Compound & Symmetry & Case & measured & Method & Result \\
\hline
ordered PdTe0.5Se0.5S & P1 & -1% equibiaxial strain in (001) & - & DFT (r2SCAN) & cell parameter a 8.107 Å; unit-cell parameter b 8.110 Å; lattice constant c 10.12 Å; D_calc 5.820 g/cm³; ⟨d_NN⟩ 2.326 Å; shortest Te nearest-neighbour distance 2.429 Å \\
CdZn6Se7 & R3m & +0.75% equibiaxial strain in (0001) & - & hybrid DFT (HSE06) & cell parameter a 4.100 Å; lattice constant c 69.77 Å; D_calc 5.185 g/cm³; ⟨d_NN⟩ 2.479 Å; shortest Se nearest-neighbour distance 2.462 Å; longest Se bond length in the first coordination shell 2.647 Å \\
Bi2AsS2 & C2/m & - & - & DFT (r2SCAN) & cell parameter a 10.98 Å; unit-cell parameter b 4.074 Å; lattice constant c 12.88 Å; D_calc 6.965 g/cm³; ⟨d_NN⟩ 2.559 Å; conventional unit-cell parameter β 112.8 ° \\
HgGaCl4 & P-1 & -1.2% uniaxial strain along [100] & - & HSE06+D3 & cell parameter a 6.467 Å; unit-cell parameter b 6.727 Å; lattice constant c 9.455 Å; D_calc 3.906 g/cm³; ⟨d_NN⟩ 2.238 Å; shortest Hg nearest-neighbour distance 2.506 Å \\
Ti2Nb2MoNi & P4mm & +3% equibiaxial strain in (110) & - & DFT (r2SCAN) & cell parameter a 3.135 Å; lattice constant c 9.867 Å; D_calc 7.487 g/cm³; ⟨d_NN⟩ 2.641 Å; shortest Nb nearest-neighbour distance 2.656 Å; longest Nb bond length in the first coordination shell 3.468 Å \\
SnGe4Si7 & P3m1 & -1.5% equibiaxial strain in (0001) & - & DFT (r2SCAN) & cell parameter a 3.898 Å; lattice constant c 19.60 Å; D_calc 3.900 g/cm³; ⟨d_NN⟩ 2.390 Å; shortest Sn nearest-neighbour distance 2.522 Å; longest Sn bond length in the first coordination shell 2.590 Å \\
CaYPd4Si2P2 & P4mm & +3% uniaxial strain along [110] & - & DFT (r2SCAN) & cell parameter a 4.147 Å; lattice constant c 9.871 Å; D_calc 6.585 g/cm³; ⟨d_NN⟩ 2.483 Å; shortest Ca nearest-neighbour distance 3.057 Å; longest Ca bond length in the first coordination shell 3.250 Å \\
Ac2NOCl & P3m1 & - & - & DFT-PBEsol & cell parameter a 4.193 Å; lattice constant c 7.418 Å; D_calc 7.638 g/cm³; ⟨d_NN⟩ 2.591 Å \\
W3FeS4 & P-1 & - & - & DFT (r2SCAN) & cell parameter a 6.495 Å; unit-cell parameter b 6.523 Å; lattice constant c 6.530 Å; D_calc 8.958 g/cm³; ⟨d_NN⟩ 2.411 Å \\
NbW2AgAl5 & C2 & -0.5% equibiaxial strain in (100) & - & DFT (r2SCAN) & cell parameter a 4.493 Å; unit-cell parameter b 9.807 Å; lattice constant c 6.832 Å; D_calc 8.182 g/cm³; ⟨d_NN⟩ 2.621 Å; shortest Ag nearest-neighbour distance 2.479 Å \\
InSbSeTe2 & R3m & pressurized to 4 GPa & - & r²SCAN+D3(BJ) & cell parameter a 4.103 Å; lattice constant c 28.21 Å; D_calc 6.912 g/cm³; ⟨d_NN⟩ 2.879 Å; shortest Te nearest-neighbour distance 2.836 Å; longest Te bond length in the first coordination shell 2.923 Å \\
BaAg2CuF8 & I-4 & pressurized to 10 GPa & - & DFT (r2SCAN) & cell parameter a 5.808 Å; lattice constant c 8.814 Å; D_calc 6.352 g/cm³; ⟨d_NN⟩ 2.006 Å; shortest F nearest-neighbour distance 1.892 Å; longest F bond length in the first coordination shell 1.928 Å \\
HfW4Se10 & P-3m1 & - & - & r²SCAN+rVV10 & cell parameter a 3.439 Å; lattice constant c 31.51 Å; D_calc 8.764 g/cm³; ⟨d_NN⟩ 2.568 Å \\
TiMo2AlC2 MAX phase & - & - & a = 2.997, c = 18.661 Å (powder XRD) & DFT (r2SCAN) & cell parameter a 2.988 Å; lattice constant c 18.73 Å; D_calc 6.666 g/cm³; ⟨d_NN⟩ 2.231 Å \\
Fe2TlSe2 & I4/mmm & - & a = 3.89, c = 14 Å (X-ray diffraction) & DFT-PBEsol & cell parameter a 3.611 Å; lattice constant c 15.00 Å; D_calc 8.049 g/cm³; ⟨d_NN⟩ 2.611 Å \\
Fe2RuB3 & R32 & - & - & DFT (r2SCAN) & cell parameter a 4.711 Å; lattice constant c 8.207 Å; D_calc 7.745 g/cm³; ⟨d_NN⟩ 2.042 Å \\